DFT results

Q: What does DFT (r2SCAN) give for CsPbI₃ (Cmcm)?
A: The formation energy from the elements is -1.34 eV per atom.
Experiment gives CsPbI3 (Pnma) a formation enthalpy of -538.9 kJ/mol (solution calorimetry in DMSO).